Simulation summary

## C18H12P4 in #2
HSE06+D3 results
calculated electronic band gap: 1.46 eV

## AlIn3S4 in C2/m, Cm order with 50% unlike pairs
GGA-PBEsol results
directionally averaged hole effective mass (harmonic mean): 0.411 m₀
relative energy vs. Pm ordering: -14.48 meV atom⁻¹

## Ga6IrTeSe in #190
PET-MAD-S 1.6 (machine-learned potential) results
G_VRH: 16.58 GPa
isotropic Young's modulus in the Voigt–Reuss–Hill (VRH) scheme: 46.09 GPa
C11: 89.34 GPa
C12: 72.59 GPa
C13: 47.96 GPa
C33: 114.5 GPa

## wolframite-type MnMoO4, -0.75% biaxial strain in the (001) plane
PBEsol+U results
total magnetic moment per atom: 0.83 μB/atom

## Rb2GeBr2I2 in #139, +2% biaxial strain in the (001) plane
DFT-LDA results
calculated minimum vertical band gap: 1.013 eV

## RbErS2 in P63/mmc
PET-OMat-S (machine-learned potential) results
bulk elastic modulus: 43 GPa

## CsAsH4 in #5
GGA-PBEsol results
enthalpy of formation: 0.00 eV/atom

## LaCdPS in #166, +5.4% shear strain between [0001] and [1-100]
SOGGA results
m_e*: 0.22 m₀

## Sr2Ni2As2N in C2/m
SevenNet-l3i5 (machine-learned potential) results
bulk elastic modulus: 61 GPa

## Ti2MnCoSb2 in #160
r²SCAN results
remark: doubtful
density of states within about 0.2 eV of the Fermi energy: 0.209 states/eV per atom
spin polarisation of the electronic states near the Fermi level: -40.43 %
highest spin moment of any atom: 2.774 Bohr magnetons

## MnBi2FeO6 in #148
LAK results
total magnetic moment per atom: 0.73 μB/atom

## 2H-NbSe2
rVV10 results
density of states within about 0.2 eV of the Fermi energy: 1.011 states/eV per atom

## Ta5Co4Mo in #123
HISS results
lowest optical phonon frequency at Γ (imaginary shown as negative): 34.68 cm-1

## Ca2LaCuSe4 in #65
r²SCAN results
calculated electronic band gap: 1.25 eV

## CoPd3Pt3 in #160, no spin
GGA-PBEsol results
calculated electronic band gap: 0.00 eV

## Na2H16SO12 in #2, +0.75% biaxial strain in the (001) plane
HSE06+D3 results
maximum distance from Na to its first-shell neighbors: 2.614 Å

## Ti2Ag in #63
r²SCAN results
total magnetic moment per atom: 0.35 μB/atom

## BiSF in #129
AM05 results
bulk elastic modulus: 103 GPa

## SbSO in I4/mmm, at 2 GPa
r²SCAN results
density of states within about 0.2 eV of the Fermi energy: 0.069 states/eV per atom

## trirutile MgBi2O6, -1.5% uniaxial strain along [110]
GGA-PBEsol results
V/N: 12.7 Å³/atom

## Ba2ZnS3 in Pnma
HSE results
calculated minimum vertical band gap: 2.942 eV
directionally averaged hole effective mass (harmonic mean): 0.748 m₀
expt.: band gap 3.18 eV (powder, optical absorption spectrum)

## AgCu2AsTe4 in #121
PET-MAD-S 1.6 (machine-learned potential) results
remark: without LO-TO splitting
maximum zone-center phonon frequency (no LO-TO splitting): 188 cm-1

## Ti2MoCo6Ni3 in #160
DFT-LDA results
density of states within about 0.4 eV of the Fermi energy: 1.023 states/eV per atom

## CdSnO3 in #155, on the lattice of ZnSnO3
HSE06@PBE results
calculated minimum vertical band gap: 2.670 eV
expt.: unstrained CdSnO3 (Pnma): band gap 3.0 eV (powder)

## Sc4InC2Pb in #187
HSE results
enthalpy of formation: -0.74 eV/atom

## CO2 in #60
HSE06+D3 results
remark: doubtful: two programs disagree under rVV10
V/N: 15.6 Å³/atom
expt.: CO2 (Pa-3): volume 14.82 Å³/atom (150 K, diffraction)

## RbHgTlCl6 in #149
HSE results
bulk elastic modulus: 15 GPa

## Cr3Al in #223
GGA-PBEsol results
V/N: 11.7 Å³/atom

## Zr3Co2Ga3 in #189
PET-OMat-S (machine-learned potential) results
lowest optical phonon frequency at Γ (imaginary shown as negative): 113.0 cm-1

## BaNiSi in P213
OFR2 results
density of states within about 0.4 eV of the Fermi energy: 0.396 states/eV per atom

## VPdAu in #47
HSE results
density of states within about 0.2 eV of the Fermi energy: 0.400 states/eV per atom

## θ-Ni2Si in P63/mmc
GGA-PBEsol results
V/N: 10.6 Å³/atom
expt.: volume 10.51 Å³/atom (diffraction)